{"formula": "Mo5B6", "sg": "Cmmm", "xc": "r²SCAN", "volume [Å³ per atom]": 10}
{"formula": "Zr3Zn", "sg": "Pmm2", "xc": "PBE", "volume [Å³ per atom]": 21}
{"formula": "AlB3N4", "sg": "Imm2", "case": "at 0.5 GPa", "xc": "PBE+D3", "volume [Å³ per atom]": 10}
{"formula": "ZnIn2GeO6", "sg": "P-6m2", "xc": "r²SCAN", "volume [Å³ per atom]": 12}
{"formula": "B3 ZnO", "case": "-1.5% uniaxial strain along [111]", "xc": "RPBE", "volume [Å³ per atom]": 13, "measured": "unstrained ZnO (P63mc): volume 11.80 Å³/atom (diffraction)"}
{"formula": "InGaP2", "sg": "P3m1", "xc": "SevenNet-l3i5 (machine-learned potential)", "volume [Å³ per atom]": 24}
{"formula": "HfZrTaO6", "sg": "P-3m1", "case": "P-3m1 order with 0% unlike pairs", "xc": "MACE-MPA-0 (machine-learned potential)", "volume [Å³ per atom]": 11}
{"formula": "HfTi4Se10", "sg": "P-3m1", "case": "at 3 GPa", "xc": "GFN1-xTB (tight binding)", "remark": "doubtful: it relaxed to a cell whose proportions differ from the given one's by over 8%", "volume [Å³ per atom]": 19}